DFT results

1. CrTiCN (space group R3m): PET-OMat-S (machine-learned potential) (remark: not the ground state) heat of formation -0.75 eV per atom
2. TaW2MoP4 (space group Cm): PET-OMAD-S (machine-learned potential) heat of formation -0.69 eV per atom
3. Na3B2Ta2NbO12 (space group Amm2): PBEsol heat of formation -2.60 eV per atom
4. InSc4N5 (space group R-3m): PET-OMAD-S (machine-learned potential) heat of formation -1.63 eV per atom
5. ordered Cs0.5Rb0.5I (space group P-3m1): PBE heat of formation -1.63 eV per atom
6. ZrTi3Si2Ge2 (space group Pm): PBE (remark: doubtful: it includes the strain energy of another functional's geometry) heat of formation -0.69 eV per atom
7. Pb3C2Ge (space group P3m1): PBEsol heat of formation 1.19 eV per atom
8. Al2Ge2Se2S3 (space group P3m1): PET-OMat-S (machine-learned potential) (remark: doubtful: it includes the strain energy of another functional's geometry) heat of formation -0.56 eV per atom
9. RuZrSr2O6 (space group P4/mmm): r2SCAN+rVV10 (remark: not the ground state; doubtful: it includes the strain energy of another functional's geometry) heat of formation -2.87 eV per atom
10. Sr2RuMnO6 (space group I4/m): PBE+U heat of formation -2.40 eV per atom
11. TaAlSr4O8 (space group C2/m): vdW-DF-cx (remark: doubtful: it includes the strain energy of another functional's geometry) heat of formation -3.31 eV per atom
12. ZrSb2 (space group Fddd): PBEsol heat of formation -0.47 eV per atom
13. CuSe (space group Fm-3m): r2SCAN heat of formation -0.12 eV per atom; vs measured: CuSe (P63/mmc): formation enthalpy -33.5 kJ/mol (powder, 298.15 K, EMF)
14. BaCO3 (space group P63/mmc): PBE+D3 (remark: doubtful: it includes the strain energy of another functional's geometry) heat of formation -2.24 eV per atom; vs measured: BaCO3 (Pnma): formation enthalpy -1216 kJ/mol (298 K)
15. RbFe2In9 (space group Cmmm): PBE heat of formation 0.01 eV per atom
16. CrTi2Hf3N6 (space group Pm): r2SCAN (remark: doubtful: it includes the strain energy of another functional's geometry) heat of formation -1.69 eV per atom
17. Lu2TaNbO8 (space group P2): MACE-MPA-0+D3(BJ) (machine-learned potential) heat of formation -3.44 eV per atom
18. WSTe (space group P-6m2): r2SCAN (remark: doubtful: it includes the strain energy of another functional's geometry) heat of formation -0.42 eV per atom
19. GaAgO2 (space group Cmmm): PBE heat of formation -1.10 eV per atom
20. TaTiC2 (space group R-3m): PBE (remark: doubtful: it includes the strain energy of another functional's geometry) heat of formation -0.82 eV per atom
21. Ta2AgLiO6 (space group R3): WC (remark: doubtful: it includes the strain energy of another functional's geometry) heat of formation -2.36 eV per atom
22. Cs2Se (space group P63/mmc): PBEsol heat of formation -1.05 eV per atom
23. Ir6NbBaSi4 (space group P6/mmm): PBE (remark: doubtful: it includes the strain energy of another functional's geometry) heat of formation -0.33 eV per atom
24. CrZnSe2 (space group P3m1): PBEsol heat of formation -0.31 eV per atom